Compound & Space group & Case & Method & Remark & Result & observed \\
\hline
CdMgO$_{4}$Zn$_{2}$ & Amm2 & - & DFT (PBE) & - & incompressibility 104 GPa & - \\
GeMoSi$_{3}$V & Amm2 & - & PET-OMAD-S (machine-learned potential) & - & volume 13.3 Å^3/atom & - \\
MoSSe$_{3}$W & P3m1 & -2.25% biaxial strain in the (0001) plane, other dimensions held & GW (G0W0@PBE) & - & calculated electronic band gap 1.13 eV & - \\
N$_{2}$TaZr & P-6m2 & at 2 GPa & DFT (LDA) & - & calculated electronic band gap 0.00 eV & - \\
cubic HfO$_{2}$ & Fm-3m & - & r2SCAN+rVV10 & - & directionally averaged hole effective mass (harmonic mean) 0.707 m_0; Voigt–Reuss–Hill shear modulus 125.8 GPa; modulus of elasticity (Hill average) 328.6 GPa; stiffness matrix element C11 615.8 GPa; stiffness matrix element C12 116.2 GPa & HfO2 (P21/c): shear modulus = 109.2 GPa (powder, sonic resonance at room temperature); HfO2 (monoclinic, P21/c): Young's modulus = 240 GPa (298 K) \\
FeCo2O4 & Fd-3m & - & DFT (PBE) & - & theoretical density 5.849 g/cm³; average nearest-neighbor distance 1.939 angstrom; length of lattice vector a 8.143 angstrom; average Co-site bond length (6 nearest neighbors) 1.940 angstrom & a = 8.254 Å (spinel) \\
As$_{2}$GaSb & P-4m2 & - & PET-OMat-S (machine-learned potential) & - & lowest q = 0 optical phonon frequency ν$_{opt}$ (minus sign if imaginary) 42.58 cm-1 & - \\
zincblende Si$_{0.5}$Ge$_{0.5}$ & F-43m & - & LDA (VWN) & - & calculated electronic band gap 0.47 eV & Si0.5Ge0.5 (alloy, amorphous): optical gap = 1.45 eV (film, hydrogenated a-Si,Ge:H, about 50 at.% Ge, glow discharge, Tauc plot) \\
Mg3ZnO4 & Pm-3m & - & DFT (PBE) & - & volume 9.8 Å^3/atom & - \\
CsCl-type CoSi & Pm-3m & - & DFT (PBEsol) & - & average DOS within approximately ±0.2 eV of the Fermi level 0.893 states/eV per atom; spin polarisation near the Fermi level -53.35 %; largest local spin magnetic moment μ$_{spin}$ 0.473 μ_B & - \\
ordered W$_{0.75}$Mo$_{0.25}$S$_{2}$ & P-6m2 & +0.75% biaxial strain in the (0001) plane & PBE+D3(BJ) & - & length of lattice vector a 3.176 angstrom; c 24.17 angstrom; theoretical density 7.109 g/cm³; average nearest-neighbor distance 2.410 angstrom; d$_{min}$(Mo–first shell) 2.405 angstrom; longest Mo–neighbour distance in the first coordination sphere 2.405 angstrom & - \\
Mn$_{2}$Ti Laves phase & - & -1.5% uniaxial strain along [1-100] & DFT (PBEsol) & - & average DOS within approximately ±0.4 eV of the Fermi level 1.280 states/eV per atom; strain energy per atom 1.389 meV atom⁻¹; stress along the uniaxial loading direction (positive for tension) -2.533 GPa & - \\
BaO$_{6}$SrTiZr & Pmm2 & - & PBE0 & - & calculated smallest valence-to-conduction band gap at the same k-point 4.907 eV & - \\
MgSeO4 & Cmcm & - & GLLB-SC & - & calculated smallest valence-to-conduction band gap at the same k-point 5.724 eV & - \\
rock-salt BaSe & Fm-3m & - & HSEsol & - & calculated smallest valence-to-conduction band gap at the same k-point 2.971 eV & smallest direct gap = 3.66 eV (NaCl structure, 2 K, at X) \\
Al$_{3}$C$_{6}$Zr$_{4}$ & P6$_{3}$/mmc & +2% uniaxial strain along [11-20], other dimensions held & DFT (PBEsol) & - & average DOS within approximately ±0.4 eV of the Fermi level 0.098 states/eV per atom; strain energy per atom 6.169 meV atom⁻¹; stress along the uniaxial loading direction (positive for tension) 8.149 GPa & - \\
AsNbO4 & Pmn21 & +2.4% uniaxial strain along [001] & MACE-MPA-0+D3(BJ) (machine-learned potential) & - & volume 15.5 Å^3/atom & - \\
ordered Ge$_{0.125}$Si$_{0.875}$ & R3m & +2% biaxial strain in the (0001) plane & CHGNet 0.3.0 (machine-learned potential) & - & volume 21.3 Å^3/atom & - \\
ordered Cd$_{0.2}$Zn$_{0.8}$Te & I-4m2 & +1% biaxial strain in the (001) plane & DFT (LDA) & - & volume 29.1 Å^3/atom & - \\
Ag$_{2}$S & P2$_{1}$2$_{1}$2$_{1}$ & - & DFT (PBEsol) & - & relative energy vs. the Cmcm polymorph 3.32 meV atom⁻¹ & - \\
HfSi$_{4}$V$_{2}$Zr & Pmm2 & - & DFT (r2SCAN) & - & average DOS within approximately ±0.2 eV of the Fermi level 0.433 states/eV per atom & - \\
MoS$_{4}$Sn & - & two-dimensional (2D) nanosheet, on the lattice of VSnS4 & DFT (r2SCAN) & - & E$_{vac}$ − E$_{F}$ 5.89 eV & - \\
CoMg$_{2}$O$_{4}$Zn & P4mm & on the lattice of Mg2CdZnO4 & DFT (PBEsol) & - & total magnetic moment per atom 0.38 μ_B/atom & - \\
berthierite (FeSb2S4) & Pnma & - & PBE0 & - & calculated smallest valence-to-conduction band gap at the same k-point 2.708 eV & - \\
RuPtNiSi6 & Imm2 & - & DFT (PBEsol) & - & volume 14.5 Å^3/atom & - \\
body-centered cubic Nb & - & at 4 GPa & DFT (r2SCAN) & - & volume 17.6 Å^3/atom & Nb (Im-3m) at ambient pressure: volume = 17.98 Å³/atom (diffraction) \\
ordered Sn$_{0.125}$Si$_{0.875}$ & Pm & +0.75% biaxial strain in the (100) plane & PET-OMat-S (machine-learned potential) & without LO-TO splitting & top zone-centre optical mode 483 cm-1 & - \\
As$_{2}$CoO$_{7}$Rb$_{2}$ & P-42$_{1}$m & - & DFT (r2SCAN) & - & total magnetic moment per atom 0.00 μ_B/atom & - \\
CuAu-I ordered In$_{0.5}$Ga$_{0.5}$As & P-4m2 & - & hybrid DFT (HSE06) & - & calculated smallest valence-to-conduction band gap at the same k-point 0.673 eV & In0.5Ga0.5As (alloy, F-43m): band gap = 0.75 eV \\
Ta3NbP4 & Pmmm & - & DFT (PBE) & - & volume 16.3 Å^3/atom & - \\
Cd$_{5}$S$_{3}$Se$_{3}$Zn & P3m1 & +1% biaxial strain in the (0001) plane & PET-OMat-S (machine-learned potential) & - & volume 27.3 Å^3/atom & - \\
ordered In$_{0.5}$Ga$_{0.5}$S & P-3m1 & - & PBE+D3(BJ) & - & electron effective mass m* 0.17 m_0 & - \\